Simulation summary

crystal, space group, system, functional, remark, highest-frequency Γ mode without LO–TO splitting [1/cm], experiment
Au3Ag2In, "P-6m2, hexagonal", -, HSE12s, without LO-TO splitting, 154, -
Ca3Pb6BiSb2, "C2/m, monoclinic", lattice parameters set to Ca3In6BiSb2 values, PBEsol, without LO-TO splitting, 194, -
NiSi2, "Fm-3m, cubic", under biaxial strain of +1% in the (001) plane, r²SCAN, without LO-TO splitting, 348, -
BaSm2O3, "P-3m1, trigonal", -, PBEsol, without LO-TO splitting, 319, -
Ti4RuPd, P4/mmm, -, PBEsol, without LO-TO splitting, 328, -
Ag10PtAu, "Fmmm, orthorhombic", under biaxial strain of +3% in the (100) plane, EAM (force field), without LO-TO splitting, 185, -
1T-PtS2, P-3m1, -3% biaxial strain in the (10-10) plane, SevenNet-l3i5+D3(BJ) (machine-learned potential), without LO-TO splitting, 315, "PtS2 (P-3m1): highest zone-centre phonon 343 cm⁻¹ (film, Raman)"
Bi3GaSe6, "R3m, rhombohedral", -, r²SCAN+D3(BJ), without LO-TO splitting, 208, -
InSb2O4Br, "P4/mmm, tetragonal", -, PBEsol, without LO-TO splitting, 546, -
Lu4Se5S, P-1, -, PET-MAD-S 1.6 (machine-learned potential), without LO-TO splitting, 267, -
TiPt6Pd, P4/mmm, -1% biaxial strain in the (001) plane, HSE06, without LO-TO splitting, 211, -
Nb2MoRu, P4/mmm, -, r²SCAN, without LO-TO splitting, 251, -